Task: estimate the BLYP result for Co2 Ga1 V1 (Fm-3m, no. 225).
Answer: net magnetic moment 0.50 μB per atom
Measurements on Co2 Ga1 V1 (Fm-3m) find a saturation moment per atom of 0.48 μB.